Computed values

compound & space group & system & method & remark & result & expt. \\
\hline
tetragonal Ag$_{2}$HgO$_{2}$ & I4/mmm & - & DFT-PBEsol & without LO-TO splitting & top zone-centre optical mode 474 cm^-1 & - \\
trigonal TiZrS$_{2}$Se$_{2}$ & P3m1 & - & PBE+D3(BJ) & - & calculated E$_{g}$ 0.00 eV & - \\
Si7C & C2/m & +0.75% biaxial strain in the (001) plane & DFT-r2SCAN & - & average volume per atom 17.5 Å^3/atom & - \\
Ag2In & P63/mmc & - & DFT-r2SCAN & - & average volume per atom 19.1 Å^3/atom & - \\
MgSnN2 & P3m1 & on the lattice of MgGeN2 & DFT-HSE06 & - & calculated smallest direct gap 1.506 eV & unstrained MgSnN2 (alloy, Fm-3m): band gap = 2.3 eV \\
cubic Cu$_{2}$CoGa & Fm$\bar{3}$m & - & DFT-PBEsol & - & total magnetic moment per atom 0.16 μ_B/atom & - \\
GeSnO4 & F-43m & - & DFT-r2SCAN & - & conduction-band effective mass 0.32 m_0 & - \\
Sr2ZnMoO6 & Fm-3m & at 2 GPa & rSCAN & - & calculated E$_{g}$ 2.31 eV & Sr2ZnMoO6 (I4/m) at ambient pressure: band gap = 2.7 eV (powder, diffuse reflectance) \\
monoclinic WMoS$_{2}$Te$_{2}$ & Pm & +0.8% uniaxial strain parallel to [010] & vdW-DF-cx & - & DOS within ~0.4 eV of E$_{F}$ 0.323 states/eV per atom & - \\
rock-salt chromium(III) nitride & - & - & DFT-PBE & not the ground state & total magnetic moment per atom 1.22 μ_B/atom & - \\
orthorhombic GeTi$_{2}$O$_{6}$ & C222 & - & DFT-PBE & - & average volume per atom 19.2 Å^3/atom & - \\
NbMo3S8 & Pmm2 & +1.5% shear strain between [100] and [001] & DFT (LDA) & - & DOS within ~0.4 eV of E$_{F}$ 0.241 states/eV per atom; strain energy 1.022 meV/atom; stress in shear 1.261 GPa & - \\
monoclinic ZrTiO$_{4}$ (zirconium titanate) & P2/c & -2.4% biaxial strain parallel to (001) & DFT-PBEsol & - & lattice parameter along the a axis 5.346 Å; b-axis lattice constant 5.362 Å; c lattice constant 5.882 Å; mass density 4.455 g/cm³; average nearest-neighbor distance ⟨d$_{NN}$⟩ 1.918 Å; shortest Zr–neighbor distance in the first coordination shell 2.023 Å & unstrained ZrTiO4 (orthorhombic, Pbcn): density = 5.15 g/cm³ (theoretical density from unit cell) \\
VOBr & - & sheet, +2% uniaxial strain along a shortest lattice vector & DFT-PBE & - & total magnetic moment per atom 0.67 μ_B/atom & - \\
Mg4SnSiO8 & P3m1 & +1.5% uniaxial strain along [0001] & HSE06@PBE & - & calculated E$_{g}$ 4.64 eV & - \\
monoclinic PbHf$_{2}$SiO$_{8}$ & P2 & - & DFT-PBE & - & mass density 8.602 g/cm³; average nearest-neighbor distance ⟨d$_{NN}$⟩ 1.928 Å; lattice parameter along the a axis 4.744 Å; b-axis lattice constant 5.685 Å; c lattice constant 5.158 Å; conventional-cell β 91.87 degrees & - \\
trigonal MgCdZn$_{2}$S$_{4}$ & P3m1 & under uniaxial strain of -3% in the [0001] direction, other dimensions fixed & PET-OMAD-S (machine-learned potential) & - & strain energy 7.097 meV/atom; uniaxial normal stress (compression negative) -3.597 GPa & - \\
monoclinic SnHfSiO$_{6}$ & P2 & - & DFT-PBEsol & - & calculated E$_{g}$ 3.36 eV & - \\
tetragonal Au$_{8}$O$_{3}$S & P$\bar{4}$2m & +0.8% biaxial strain parallel to (001) & DFT (LDA) & - & harmonic mean of the directional hole effective masses 0.672 m_0 & - \\
trigonal Sn$_{3}$SeTe$_{2}$ & P$\bar{3}$m1 & +2.4% biaxial strain parallel to (0001) & DFT-PBEsol & - & lattice parameter along the a axis 4.469 Å; c lattice constant 10.40 Å; mass density 6.370 g/cm³; average nearest-neighbor distance ⟨d$_{NN}$⟩ 3.087 Å; shortest Te–neighbor distance in the first coordination shell 3.156 Å; distance from tellurium to the furthest atom in its first coordination sphere 3.157 Å & - \\
Mo3WSe8 & Pmm2 & -0.75% biaxial strain in the (010) plane & r2SCAN+rVV10 & - & calculated smallest direct gap 1.129 eV & - \\
cubic Ge$_{5}$SiN$_{8}$ & F$\bar{4}$3m & under uniaxial strain of +1.5% in the [001] direction, other dimensions fixed & HSE06@PBE & - & calculated E$_{g}$ 2.89 eV & - \\
SiO2 & P6222 & +2% biaxial strain in the (10-10) plane & rigid-ion Morse (force field) & - & strain energy 7.282 meV/atom; mean in-plane stress σ$_{∥}$ (positive = tensile) 4.176 GPa & - \\
Os4GeSi3 & R3 & - & DFT (LDA) & - & harmonic mean of the directional hole effective masses 1.051 m_0 & - \\
tetragonal Cu$_{2}$GaAlS$_{4}$ & I$\bar{4}$ & - & DFT-PBE & - & heat of formation -0.70 eV atom⁻¹ & - \\
trigonal Cd$_{2}$Zn$_{2}$S$_{3}$Se & P3m1 & +3.6% uniaxial strain parallel to [1$\bar{1}$00] & HSE06@PBE & - & calculated smallest direct gap 1.551 eV & - \\
cubic Cu$_{2}$Se (dicopper selenide) & F$\bar{4}$3m & - & DFT-PBE & - & average volume per atom 16.4 Å^3/atom & volume = 16.60 Å³/atom (diffraction) \\
MgAlSe2I & P2/m & +5.4% shear strain between [001] and [010] & DFT-PBE & - & calculated smallest direct gap 1.473 eV & - \\
cubic MgMn$_{3}$Cr$_{4}$O$_{12}$ & Im$\bar{3}$ & - & DFT-r2SCAN & - & total magnetic moment per atom 1.15 μ_B/atom & - \\
AlN & Fm-3m & - & DFT (LDA) & - & average volume per atom 8.1 Å^3/atom & AlN (P63mc): volume = 10.43 Å³/atom (diffraction) \\
orthorhombic Al$_{5}$P$_{4}$Sb & Imm2 & - & DFT-PBE & - & mass density 2.815 g/cm³; average nearest-neighbor distance ⟨d$_{NN}$⟩ 2.412 Å; lattice parameter along the a axis 3.990 Å; b-axis lattice constant 19.98 Å; c lattice constant 5.631 Å; Al-site bond length averaged over the 4 nearest neighbours 2.447 Å & - \\
orthorhombic CsO (caesium peroxide) & Immm & biaxially strained by +2% in the (100) plane, cell otherwise fixed & DFT-PBEsol & - & frequency of the lowest Γ-point optical mode (negative values denote imaginary frequencies) 66.50 cm^-1; mean high-frequency relative permittivity 3.214; static refractive index n(0) averaged over directions 1.793 & - \\